Calculated properties

DFT-PBEsol predicts that In2NP (P3m1) (P3m1 order with 38% unlike pairs) has a volume per atom of 20.0 Å3/atom.

MACE-MPA-0+D3(BJ) (machine-learned potential) gives C₃H₇NO₂Te (No. 19) (remark: doubtful: it relaxed to a cell whose proportions differ from the given one's by over 8%) a volume per atom of 10.7 Å3/atom.

AM05 predicts that CaGeAs₂O₈ (No. 12) has a volume per atom of 12.6 Å3/atom.

PET-OMAD-S (machine-learned potential) gives ordered K₀.₅Na₀.₅AlGe (No. 99) (6 GPa) a volume per atom of 20.2 Å3/atom.

hybrid DFT (HSE06) gives 87R-SiC (No. 160) (+2.4% biaxial strain parallel to (0001)) a volume per atom of 10.7 Å3/atom. Experiment gives unstrained SiC (R3m) a volume of 10.36 Å³/atom (diffraction).

hybrid DFT (HSE06) gives Ba₃ZnN₂O (No. 123) a volume per atom of 22.0 Å3/atom.

DFT (r2SCAN) gives Fe₃Co₃Ni (No. 107) (+1.2% biaxial strain parallel to (110)) a volume per atom of 11.3 Å3/atom.

DFT-PBEsol predicts that Rb2NbBr4I2 (I4/mmm) has a volume per atom of 34.5 Å3/atom.

DFT (r2SCAN) predicts that TlSe-type In₀.₅Ga₀.₅Te has a volume per atom of 30.9 Å3/atom.

hybrid DFT (HSE06) predicts that La4GeSi3 (Pmm2) (+1.5% biaxial strain in the (001) plane) has a volume per atom of 26.6 Å3/atom.

DFT (LDA) gives RuCu₃Ga₅ (No. 119) a volume per atom of 15.0 Å3/atom.

DFT (r2SCAN) gives InBi (No. 187) (under uniaxial strain of +2% in the [0001] direction) a volume per atom of 30.1 Å3/atom. In experiments on unstrained InBi (P4/nmm), the volume is 29.88 Å³/atom (diffraction).

PET-OMAD-S (machine-learned potential) gives ordered Sn₀.₄Ge₀.₆Se₀.₄Te₀.₆ (No. 12) a volume per atom of 26.0 Å3/atom.

SCAN+rVV10 gives Bi₂AsSe₂ (No. 12) a volume per atom of 27.8 Å3/atom.

r2SCAN+rVV10 predicts that NiSb₄Te₇ (No. 164) (8 GPa) has a volume per atom of 25.9 Å3/atom.

vdW-DF2 predicts that Ta₂MoS₂Se₄ (No. 156) has a volume per atom of 23.9 Å3/atom.

PET-OMat-S (machine-learned potential) predicts that Ta₂NbN₃ (No. 174) (-0.75% biaxial strain parallel to (0001)) has a volume per atom of 11.5 Å3/atom.

DFT-PBEsol predicts that tetragonal KMnF₃ (No. 140) (under uniaxial strain of -1.5% in the [001] direction) (remark: not the ground state) has a volume per atom of 14.4 Å3/atom. As measured, unstrained KMnF3 (Pm-3m) has a volume of 14.65 Å³/atom (293 K, diffraction).

DFT-PBEsol gives LiAlSe₂ (No. 25) a volume per atom of 22.6 Å3/atom.

PET-OMat-S (machine-learned potential) predicts that Pt₃Ir₂Co₅ (No. 156) has a volume per atom of 13.4 Å3/atom.

DFT-PBEsol gives Nb₂WIrO₈ (No. 44) a volume per atom of 11.3 Å3/atom.

OFR2 gives LiPd₂ (No. 227) a volume per atom of 16.2 Å3/atom.

vdW-DF-C09 gives NaGaTe₂ (No. 115) (+1% biaxial strain parallel to (001)) a volume per atom of 34.5 Å3/atom.

HSE03 gives Ru₃Ni (No. 44) a volume per atom of 12.6 Å3/atom.

r2SCAN+D3(BJ) gives C2HgN2Se2 (C2/m) a volume per atom of 21.4 Å3/atom.

WC gives HgO (No. 221) a volume per atom of 13.2 Å3/atom. When HgO (Imm2) is measured, the volume is 16.13 Å³/atom (diffraction).

DFT (r2SCAN) gives ordered In₁.₅Ga₀.₅NAs (No. 8) a volume per atom of 19.9 Å3/atom.

DFT-PBEsol gives 4H-ZnS (-0.5% biaxial strain parallel to (11-20)) a volume per atom of 19.1 Å3/atom. When unstrained ZnS (4-layer polytype, P63mc) is measured, the volume is 19.81 Å³/atom (diffraction).

PET-OMAD-S (machine-learned potential) predicts that Pd₆InSb (No. 123) has a volume per atom of 15.7 Å3/atom.

DFT (r2SCAN) predicts that Hf₆NiBi₂ (No. 189) has a volume per atom of 21.3 Å3/atom.

DFT (r2SCAN) predicts that α-PbO2 (Pbcn) (-2.4% uniaxial strain along [100]) has a volume per atom of 13.8 Å3/atom. In the lab, unstrained PbO2 (Pbcn) shows a volume of 13.49 Å³/atom (diffraction).

DFT (r2SCAN) gives LaGeTeO₆ (No. 149) a volume per atom of 13.7 Å3/atom.